Simulation summary

ordered GaTe0.5Se0.5 (space group #187) / DFT-LDA / lowest q = 0 optical phonon frequency ν_opt (minus sign if imaginary): 19.40 cm⁻¹
ScGaAl2N4 (space group Cm), at 10 GPa / DFT (PBEsol) / mean atomic volume: 11.1 Å^3/atom
Ca2NH (space group #164) / SevenNet-0+D3(BJ) (machine-learned potential) / B_0: 53 GPa
BiYH2O4 (space group #6) / MACE-MPA-0 (machine-learned potential) / lowest q = 0 optical phonon frequency ν_opt (minus sign if imaginary): 40.40 cm⁻¹
SnCu4SiO8 (space group #10), under biaxial strain of +1.5% in the (001) plane / DFT (PBE) / mean atomic volume: 10.9 Å^3/atom
spinel CdY2S4, under biaxial strain of -3% in the (001) plane / DFT (PBEsol) (remark: without LO-TO splitting) / highest Γ-point phonon frequency: 342 cm⁻¹
PbSrSn2O6 (space group P4/mmm) / MACE-MPA-0 (machine-learned potential) / mean atomic volume: 13.9 Å^3/atom
MgGeP2 (space group #33) / HSE06@PBE / calculated lowest direct bandgap: 2.349 eV; vs observed: MgGeP2 (sphalerite, F-43m): band gap 2.0 eV
B2 ScAg (space group Pm-3m) / DFT (PBEsol) / formation energy per atom: -0.30 eV per atom; vs observed: formation enthalpy -52.5 kJ/mol
HfTiMoS6, sheet, on the lattice of HfSnMoS6 / DFT (PBEsol) / mean NN distance: 2.474 Å / vertical distance between the top and bottom atoms: 2.751 Å / average distance from the Ti site to its 6 nearest neighbors: 2.465 Å
ScYSi2O7 (space group #5), under biaxial strain of +1.6% in the (100) plane / DFT (PBEsol) / calculated lowest direct bandgap: 4.784 eV
Mg3S2Se (space group #164), (11-20) biaxial strain, ε_∥ = +2%, ε_⊥ = 0 / PET-MAD-S 1.6 (machine-learned potential) / E_strain: 8.168 meV atom⁻¹ / mean in-plane stress σ_∥ (positive = tensile): 3.369 GPa
Ge3P4 (space group P31c) / DFT (PBEsol) (remark: doubtful: the gap is so narrow that the bands may be crossed or inverted) / calculated lowest direct bandgap: 0.140 eV
Zn2STe (space group P3m1) / DFT (PBEsol) (remark: doubtful: the gap is so narrow that the bands may be inverted) / m_e*: 0.12 m₀
TiGe2 (space group #63) / r2SCAN meta-GGA / mean atomic volume: 16.1 Å^3/atom; vs observed: TiGe2 (Fddd): volume 15.97 Å³/atom (diffraction)
4H-SiC, input structure in space group P63mc / PET-OMAD-S (machine-learned potential) / formation energy per atom: -0.27 eV per atom; vs observed: formation enthalpy -66.6 kJ/mol (4H)